Calculations on NaAg3HfSe4 (P-43m) with evGW0@r2SCAN yield a theoretical band gap of 2.21 eV.

Calculations on ZrRu2Zn (P4/mmm) with r2SCAN+SOC yield a theoretical band gap of 0.00 eV.

With HSE03, we obtain for Na3GaI4 (I4/mmm) a theoretical band gap of 2.52 eV.

Calculations on GaAl4N2P3 (I-4m2) with SG4 yield a theoretical band gap of 0.00 eV.

With HSEsol, we obtain for MgAg5 (P-62m) a theoretical band gap of 0.00 eV.

With DFT-HSE06, we obtain for Sn4HgSeTe4 (R3m) (remark: doubtful) a theoretical band gap of 0.44 eV.

With DFT-HSE06, we obtain for AlTaO4 (I41/a) a theoretical band gap of 5.29 eV.

Calculations on Lu2SiO5 (LSO) (I4_1/amd) with HISS+SOC yield a theoretical band gap of 5.84 eV. Experimentally, Lu2SiO5 (C2/c) has an optical gap of 6.6 eV (8 K).

With evGW@r2SCAN, we obtain for InScGaB2N5 (Cm) a theoretical band gap of 2.85 eV.

With DFT-HSE06, we obtain for VMnAs (P4/nmm) a theoretical band gap of 0.00 eV.

With vdW-DF3-opt2, we obtain for Ta3Te2 (I4/mmm) a theoretical band gap of 0.00 eV.

Calculations on AuCu4In2Sn (Pmm2) with MS-B86bl yield a theoretical band gap of 0.00 eV.